Calculated properties

Task: estimate the revPBE result for perovskite KCuF₃ [No. 140].
Answer: maximum phonon frequency at Γ with the non-analytical term correction 489 1/cm

Experiment gives TbMnO3 (Pnma) an electronic permittivity of 5.37 (orthorhombic distorted perovskite, single crystal, along b, infrared reflectivity).
Q: What does B3LYP give for TbMnO3 [Pnma]?
A: The ion-clamped dielectric constant is 4.87.